Calculated properties

Formula; Symmetry; System; Functional; Remark; Result; observed
MoWPt6Ge8; R3; -; MACE-MPA-0 (machine-learned potential); without LO-TO splitting; highest Γ-point phonon frequency 199 cm^-1; -
Sn2SeTe; -; sheet, -1.2% biaxial strain in its plane; r2SCAN; -; calculated minimum direct band gap 0.676 eV; -
In3B2SbAs4; Imm2; uniaxial [100] strain of -1.2%; r2SCAN; -; "maximum distance from In to its first-shell neighbors 2.785 Å; ⟨ε_⊥⟩ 0.379 %"; -
Pr2Fe2O3Se2; I4/mmm; +1.5% biaxial strain parallel to (001); PBEsol; -; net spin moment 1.23 μ_B/atom; -
Co2Fe5Pd; Imm2; -; HSE06; -; "N(E) within ~0.2 eV of E_F 0.407 states/eV per atom; spin polarisation near the Fermi level -47.10 %; highest spin moment of any atom 3.244 μB"; -
BiBr3 (bismuth tribromide); P21/c; uniaxial [010] strain of +0.5%; rev-vdW-DF2; -; electron effective mass m* 0.60 m_e; -
Eu2PBr; R-3m; uniaxial strain ∥ [11-20]: +2%, transverse dimensions constant; SevenNet-0 (machine-learned potential); -; "E(ε) − E(0) 2.361 meV atom⁻¹; tension-positive uniaxial stress 1.263 GPa"; -
Ti2FeIr2CoAl2; P-4m2; -; AM05; -; "N(E) within ~0.2 eV of E_F 0.373 states/eV per atom; spin polarisation near the Fermi level 3.47 %; highest spin moment of any atom 0.897 μB"; -
Nb3Mo3PbGe; R3; +3% uniaxial strain along [0001]; PET-OMat-S (machine-learned potential); -; "E(ε) − E(0) 8.302 meV atom⁻¹; tension-positive uniaxial stress 5.218 GPa"; -
NaTlIn2Cl4; P2/m; -; PBEsol; -; formation energy per atom -1.05 eV per atom; -
Sn2CuIn2; C2/m; -; r2SCAN; -; formation energy per atom 0.05 eV per atom; -
TiNb3CrN5; Imm2; -; WC; -; "N(E) within ~0.2 eV of E_F 0.542 states/eV per atom; spin polarisation near the Fermi level 20.92 %; highest spin moment of any atom 2.563 μB"; -
Au2Ga; Fm-3m; -; BLYP; -; "N(E) within ~0.2 eV of E_F 0.393 states/eV per atom; ⟨v_F⟩ 11.27 10⁵ m/s; single-crystal elastic constant C11 78.69 GPa; single-crystal elastic constant C12 78.71 GPa; single-crystal elastic constant C44 8.92 GPa"; -
C20H12F2N4O4; C2/c; +1% biaxial strain parallel to (100); rVV10; -; "unit cell dimension a 10.12 Å; lattice parameter b 9.693 Å; c-axis lattice parameter 17.35 Å; mass per unit volume 1.625 g/cc; average nearest-neighbor distance 1.187 Å; shortest N nearest-neighbour distance 1.337 Å"; C20H12F2N4O4 (C2/c): a = 10.8, b = 9.616, c = 17.421 Å (single crystal, 293 K, single-crystal diffraction, on the paper's own axes)
Cu7Cd; Fm-3m; uniaxial [001] strain of +1.5%; HSE06; -; calculated band gap E_g 0.00 eV; -
C6H12N2S4; P-1; at 4 GPa; mTASK; -; electron effective mass m* 0.45 m_e; -
TiReTe4; Pmmn; -; rev-vdW-DF2; -; cell volume per atom 25.4 Å3/atom; -
MgMnCoPt; P-43m; -; BEEF-vdW; -; calculated band gap E_g 0.00 eV; -
Ti3Nb; Pmmn; [100]–[010] shear strain: +2.25%; LDA; -; N(E) within ~0.2 eV of E_F 1.357 states/eV per atom; -
ordered Cs1.5Rb0.5Se; P-4m2; -; HSE06; -; "unit cell dimension a 5.916 Å; c-axis lattice parameter 8.365 Å; mass per unit volume 3.642 g/cc; average nearest-neighbor distance 3.613 Å"; -
CuInSeS; P1; P1 order with 58% unlike pairs; mBEEF; doubtful: it includes the strain energy of another functional's geometry; relative energy E_rel (reference: Cc ordering) 34.21 meV atom⁻¹; -
Co8InSiAl6; Fmmm; -; optPBE-vdW; -; "N(E) within ~0.4 eV of E_F 0.564 states/eV per atom; spin polarisation near the Fermi level 13.40 %; highest spin moment of any atom 0.249 μB"; -
MnAlGe (manganese aluminum germanide); Pmmn; spin spiral with a rotation angle of 90°; LDA; -; net spin moment 0.00 μ_B/atom; MnAlGe (Cu2Sb type, P4/nmm): saturation moment per atom 0.567 μB
Ta3Si5C8; P3m1; -; r2SCAN; -; formation energy per atom -0.08 eV per atom; -